We ran DFT-PBEsol on cubic BAs and found that its volume per atom is 14 Å³ per atom. As measured, it has a volume of 13.63 Å³/atom (diffraction).
When GaBNSb in R3m is calculated with DFT (LDA), the N(E) within ~0.2 eV of E_F is 0.130 states/eV per atom.
When a neutral Sb antisite on the Bi site (Sb(Bi)) in Rb2Mg2SbBi in P4mm, tetragonal (vs. pure elements, 24 atoms/cell) is calculated with RPBE (remark: doubtful: it includes the strain energy of another functional's geometry), the defect formation energy is -0.4 eV.
We ran optB88-vdW on a (110)-oriented surface of alpha-Fe (16.0-Å-thick slab) and found that its N(E) within ~0.2 eV of E_F is 1.050 states/eV per atom, its spin polarisation of the electronic states near the Fermi level is 18.14 % and its largest on-site spin moment is 2.620 μ_B.
When In3Se2S in Cm, monoclinic is calculated with PET-OMat-S+D3(BJ) (machine-learned potential), the VRH shear modulus G is 15.96 GPa, the Hill Young's modulus E_H is 40.24 GPa and the Poisson's ratio (Voigt–Reuss–Hill average) is 0.260.
When a two-dimensional structure of Bi2MnTe4 in R-3m, rhombohedral (1L) is calculated with PBE+D3(BJ), the largest on-site spin moment is 4.171 μ_B.
We ran rSCAN on a Sn substitutional on Zn (Sn(Zn)) in ZnLi3 in Fm-3m, cubic (sublattice concentration 1/8) and found that its N(E) within ~0.4 eV of E_F is 0.379 states/eV per atom.
When WTaS3Te in P3m1, trigonal is calculated with rev-vdW-DF2 (remark: doubtful), the N(E) within ~0.4 eV of E_F is 0.393 states/eV per atom.
When a (100)-oriented surface of rutile SnO2 (9.5-Å-thick slab) is calculated with DFT (LDA), the electron affinity χ is 7.0 eV. As measured, SnO2 (P42/mnm) has an electron affinity of 4.5 eV.
We ran PET-OMat-S (machine-learned potential) on a two-dimensional structure of BiSbTe3 in Cm, monoclinic (1L) (remark: doubtful: it includes the strain energy of another functional's geometry) and found that its formation enthalpy is -0.1 eV per atom.
When SnGe2SeTe2 in P3m1 is calculated with rSCAN (remark: doubtful), the hole eff. mass (directional harmonic avg.) is 0.119 m₀.
We ran DFT-PBE on a (100)-oriented surface of VLaLiO4 in P4/nmm, tetragonal (5.7-Å-thick slab) and found that its N(E) within ~0.2 eV of E_F is 0.204 states/eV per atom and its largest on-site spin moment is 0.660 μ_B.
We ran DFT-r2SCAN on Zr2Hf4C5N in Pm, monoclinic (remark: doubtful: it includes the strain energy of another functional's geometry) and found that its formation enthalpy is -1.3 eV per atom.
When a (110)-oriented surface of PdAgLi2 in Fm-3m, cubic (8.4-Å-thick slab) is calculated with DFT (LDA) (remark: doubtful), the N(E) within ~0.2 eV of E_F is 0.208 states/eV per atom.
We ran PET-OMat-S+D3(BJ) (machine-learned potential) on a two-dimensional structure of InS in C2/m, monoclinic (5 layers thick) and found that its cleavage energy E_cl is 0.6 J m-2.
When a (11-20)-oriented surface of CuPt-ordered GaP0.5As0.5 in R3m, rhombohedral (5.9-Å-thick slab) is calculated with PBE0@PBE, the electron affinity χ is 4.4 eV.
When a (010)-oriented surface of CrTi3N4 in C2/m, monoclinic (5.9-Å-thick slab) is calculated with DFT-PBEsol, the nearest-neighbor distance averaged over all atoms is 1.966 Å, the extent of the slab's atomic coordinates along the surface normal is 4.412 Å and the smallest interatomic separation is 1.922 Å.
We ran DFT-PBEsol on a (10-10)-oriented surface of CuAuSb2 in P-3m1, trigonal (3.7-Å-thick slab) (remark: doubtful) and found that its N(E) within ~0.2 eV of E_F is 0.226 states/eV per atom.
When the (11-20) surface of wurtzite MgTe in P63mc (6.8 Å film) is calculated with DFT-r2SCAN (remark: doubtful: it includes the strain energy of another functional's geometry), the surface energy per unit area is 0.4 J m-2.
We ran LDA (VWN) on a Cl substitutional on Se (Cl(Se)) (site 1 of 3) in ordered Sb2Se1.5Te1.5 in Pm, monoclinic (16.7% Cl-doped) and found that its theoretical HOMO-LUMO gap is 0.000 eV.
We ran WC on a (110)-oriented surface of Zn6K2O7 in P4_2/mnm, tetragonal (7.7-Å-thick slab) and found that its ionisation energy is 3.5 eV.
We ran DFT-PBEsol on TaTi2ScO8 in I-4, tetragonal (remark: doubtful: it includes the strain energy of another functional's geometry) and found that its formation enthalpy is -3.2 eV per atom.
We ran optB88-vdW on a (11-20)-oriented surface of ordered PbTe0.5S0.5 in R-3m, rhombohedral (6.5-Å-thick slab) and found that its WF is 4.4 eV.
We ran HSE06@PBE on wurtzite Si0.5Ge0.5 and found that its theoretical band gap is 1.0 eV. As measured, Si0.5Ge0.5 (alloy, amorphous) has an optical gap of 1.43 eV (film, hydrogenated a-Si,Ge:H, about 50 at.% Ge, magnetron sputtered, Tauc plot).
When the neutral N vacancy (V(N)) (next to 1 Al, 1 In and 3 Mg) in TiInAlMgN4 in P3m1, trigonal (vs. pure elements, 32 atoms/cell) is calculated with DFT-PBEsol, the defect formation energy is 1.7 eV.
We ran DFT-PBEsol on TiSiN2O in Cc, monoclinic and found that its theoretical direct gap E_g,dir is 2.511 eV.
When the neutral Al vacancy (V(Al)) (site 1 of 3) in ordered Ga0.5Al0.5As in Cm, monoclinic (36-site supercell) is calculated with DFT-r2SCAN, the average outward movement of the atoms coordinating the defect site is -0.106 Å and the greatest distance moved by any host atom is 0.125 Å.
We ran DFT-PBE on PbSiS3 in R3c, rhombohedral (remark: doubtful: it includes the strain energy of another functional's geometry) and found that its formation enthalpy is -0.5 eV per atom.
When Al5GaPAs2Sb3 in Pm is calculated with DFT (LDA), the hole eff. mass (directional harmonic avg.) is 0.302 m₀ and the mixing energy relative to Ga6PAs2Sb3 and Al6PAs2Sb3 in the Pm structure is 9.698 meV atom⁻¹.
We ran MACE-MPA-0 (machine-learned potential) on a (010)-oriented surface of ordered Hf0.5Ti0.5Si in Pmc2_1, orthorhombic (15.3-Å-thick slab) and found that its surface energy per unit area is 2.2 J m-2.
We ran PET-OMat-S (machine-learned potential) on a two-dimensional structure of Ga3Te2Se and found that its mixing energy relative to isostructural GaTe and GaSe sheets is 8.349 meV atom⁻¹.
When a C substitutional on N (C(N)) in In2NAs in R3m, rhombohedral (-2% biaxial strain in the (0001) plane (indexed on the ordered cell), 1 in 7) is calculated with DFT-PBE, the N(E) within ~0.4 eV of E_F is 0.190 states/eV per atom.